Computed values

r2SCAN meta-GGA predicts that Pb4SSe2Te in #160 (remark: doubtful) has an electron band mass of 0.16 m_0.

GAM gives In4N2AsSb in #115 (uniaxial strain ε = +0.5% along [100]) an average DOS within approximately ±0.2 eV of the Fermi level of 0.251 states/eV per atom.

MS1 gives Ga4NP2As in #156 (at p = 7.5 GPa) an atomic volume of 17.4 Å3/atom.

In the lab, Al2O3 (R-3c) shows a volume of 8.47 Å³/atom (diffraction). DFT (PBEsol) gives Rh2O3(II)-type Al2O3 an atomic volume of 8.4 Å3/atom.

PBEsol+D3(BJ) gives CTe2 in #60 a calculated Eg of 1.18 eV.

DFT (PBEsol) predicts that Li3N in #191 (remark: doubtful: two programs disagree under PBEsol) has a lowest optical phonon frequency at Γ (imaginary shown as negative) of -84.49 cm^-1.

Experimentally, unstrained FeGe2 (I4/mcm) has an ordered moment of 1 μB (for Fe, 4.2 K, approximate). DFT (PBEsol) gives FeGe2 in #140 (ε = +3% along [100], all other strain components zero) a spin polarization near EF of -17.69 %, a largest on-site spin moment of 1.259 Bohr magnetons, a ΔE vs. the undeformed cell of 10.93 meV/atom and a uniaxial stress (tension positive) of 8.242 GPa.

r2SCAN meta-GGA predicts that Ni7Ge2Si2 in #156 (at p = 6 GPa) has an average DOS within approximately ±0.4 eV of the Fermi level of 0.480 states/eV per atom.

BEEF-vdW predicts that Co6PtNi in C2/m (remark: doubtful: it includes the strain energy of another functional's geometry) has a formation enthalpy of 0.01 eV atom⁻¹.

PET-OMat-S (machine-learned potential) predicts that LaCoH5 in #71 (at p = 6 GPa) has an atomic volume of 8.3 Å3/atom.

r2SCAN meta-GGA gives rock-salt SrO in #225 (biaxial ε∥ = +1%, (110) plane) a directional harmonic mean hole mass ⟨1/mh*⟩⁻¹ of 1.004 m_0, a ΔE vs. the undeformed cell of 1.860 meV/atom and a mean in-plane stress (negative in compression) of 1.862 GPa.

r2SCAN+rVV10 predicts that Hf4MoS8Te2 in #156 (remark: without LO-TO splitting) has an ω_max(Γ) of 337 cm^-1.